DFT results

With DFT (r2SCAN), we obtain for Mg3VNi4 [R-3m] (on the lattice of Mg3VRh4) a density of states within about 0.2 eV of the Fermi level of 0.782 states/eV per atom.

Calculations on MoS<sub>3</sub> [#74] with DFT (r2SCAN) yield a density of states within about 0.2 eV of the Fermi level of 0.678 states/eV per atom.

With hybrid DFT (HSE06), we obtain for Co4P4Se3S [R3] (+1% biaxial strain in the (11-20) plane) a volume of 14.2 Å³ per atom.

Calculations on CsAs<sub>4</sub>N<sub>3</sub>O<sub>6</sub> [#191] (shear strain of +5.4% between the [1-100] and [11-20] directions) with hybrid DFT (HSE06) yield a calculated band gap of 3.79 eV.

With vdW-DF3-opt2, we obtain for La2BiTe [Cmme] a formation energy of -1.36 eV per atom.

Calculations on Ti<sub>5</sub>MoCu<sub>2</sub> [#139] with EAM (force field) yield a bulk modulus of 118 GPa.

With rVV10, we obtain for NbCoSe<sub>2</sub> [#115] (+1.2% (001) biaxial strain) a lattice constant a of 3.826 Å, a lattice constant c of 5.976 Å, a density of 5.879 g/cm³, a mean distance to the nearest neighbour of 2.548 Å, a shortest distance from Se to its first shell of neighbours of 2.548 Å and a longest distance from Se to its first shell of neighbours of 2.548 Å.

Calculations on Fr<sub>2</sub>PdH<sub>4</sub> [#139] with hybrid DFT (HSE06) yield a density of 4.973 g/cm³, a mean distance to the nearest neighbour of 2.105 Å, a lattice constant a of 6.522 Å, a lattice constant c of 8.737 Å and a mean distance from the Pd site to its 4 nearest neighbours of 1.650 Å.

With PET-OMat-S (machine-learned potential), we obtain for Y4ZnPdAu2Al8 [Cm] (+3% uniaxial strain along [001], other dimensions held) an energy relative to the unstrained cell of 7.977 meV/atom and a uniaxial stress, positive in tension of 4.172 GPa.

Calculations on NbSnS<sub>3</sub>Se [#156] with rVV10 yield a volume of 22.4 Å³ per atom.

With hybrid DFT (HSE06), we obtain for AlIr<sub>2</sub>Cu<sub>21</sub> [#10] a calculated band gap of 0.00 eV.

Calculations on CoInCu<sub>4</sub> [#6] with DFT (PBEsol) yield a calculated band gap of 0.00 eV.

Calculations on Ru<sub>2</sub>Ge<sub>3</sub> [#167] (+0.5% (10-10) biaxial strain) with DFT (r2SCAN) yield a volume of 17.1 Å³ per atom. In the lab, unstrained Ru2Ge3 (Pbcn) shows a volume of 15.11 Å³/atom (diffraction).

With SOGGA, we obtain for FeSe<sub>2</sub>I [#12] a density of states within about 0.4 eV of the Fermi level of 0.909 states/eV per atom and a largest spin moment on one atom of 0.761 μB.

Calculations on C<sub>4</sub>H<sub>12</sub>F<sub>4</sub>O<sub>2</sub>S<sub>2</sub>Sn<sub>2</sub> [#2] with HSE06+BSE yield a binding energy of the lowest direct exciton of 1.753 eV, an energy of the lowest bright exciton of 3.599 eV and a refractive index at 589 nm with excitons of 1.906.

With PBEsol+DMFT, we obtain for rhombohedral BiFeO<sub>3</sub> [#161] (+1% (11-20) biaxial strain) a largest lasting moment of a d shell in the paramagnet of 4.691 μB and a largest instantaneous moment of a d shell of 4.719 μB.

Calculations on AgVF<sub>6</sub> [#148] with DFT (PBEsol) yield a lowest optical phonon at the zone centre (negative if imaginary) of 79.22 cm⁻¹.

With DFT (PBEsol), we obtain for YTaO<sub>4</sub> [#36] a hole mass (harmonic mean over directions) of 2.095 m_e, a shear modulus (Hill average) of 71.56 GPa, a Young's modulus (Hill average) of 175.8 GPa, a Poisson's ratio (Hill average) of 0.229 and a longitudinal speed of sound in a polycrystal of 5.363 km/s. Experimentally, YTaO4 (P2/c) has a Young's modulus of 182 GPa (film, nanoindentation).

With DFT (r2SCAN), we obtain for Zn<sub>7</sub>BeSe<sub>7</sub>Te [#156] a formation energy of -0.78 eV per atom.

Calculations on GaAlS<sub>3</sub> [#36] (-1.5% (010) biaxial strain) with HSE06+D3 yield a longest distance from Al to its first shell of neighbours of 2.460 Å and a strain normal to the (010) plane of 0.993 %.

Calculations on Ne [#225] with PBE0-1/3 yield a calculated band gap of 16.69 eV. In the lab, Ne (Fm-3m) shows a band gap of 21.58 eV (at an unstated temperature, by optical transmission, on a film).

Calculations on SrYAgSe<sub>3</sub> [#63] (+1% (100) biaxial strain) with DFT (PBEsol) yield an electron effective mass of 0.71 electron masses.

With DFT (PBEsol), we obtain for Mg2GaVO6 [R3] an elastic Debye temperature of 627.4 K.

Calculations on Ti<sub>2</sub>TaAl<sub>3</sub> [#65] with DFT (r2SCAN) yield a density of 6.126 g/cm³, a mean distance to the nearest neighbour of 2.808 Å, a lattice constant a of 3.987 Å, a lattice constant b of 11.93 Å, a lattice constant c of 4.077 Å and a mean distance from the Ta site to its 12 nearest neighbours of 2.838 Å.

With hybrid DFT (HSE06), we obtain for Hg<sub>7</sub>S<sub>2</sub>Te<sub>5</sub> [#160] (remark: doubtful: it includes the strain energy of another functional's geometry) a formation energy of -0.22 eV per atom.

With optB88-vdW, we obtain for NbW3Ni4Ge4 [Pm] (+1.5% biaxial strain in the (001) plane) a density of states within about 0.4 eV of the Fermi level of 0.484 states/eV per atom.

With LDA+U, we obtain for NpBr3 [P63/m] (+2.4% biaxial strain in the (0001) plane) a magnetic moment of 1.00 μB per atom.

Calculations on V<sub>3</sub>Rh<sub>2</sub>Pt [#123] with MS-PBEl yield a volume of 13.6 Å³ per atom.

Calculations on Pt<sub>3</sub>Ag<sub>5</sub> [#123] with hybrid DFT (HSE06) (remark: doubtful) yield a density of states within about 0.2 eV of the Fermi level of 0.442 states/eV per atom.

Calculations on Lu4AsTe3 [Cmmm] with DFT (r2SCAN) yield a density of states within about 0.2 eV of the Fermi level of 0.360 states/eV per atom.

With DFT (LDA), we obtain for AgHgAl2O4 [P-6m2] a calculated band gap of 0.00 eV.

Calculations on LaNiPtSn<sub>2</sub> [#129] with DFT (r2SCAN) yield a density of 9.793 g/cm³, a mean distance to the nearest neighbour of 2.732 Å, a lattice constant a of 4.560 Å, a lattice constant c of 10.28 Å and a mean distance from the Pt site to its 4 nearest neighbours of 2.695 Å.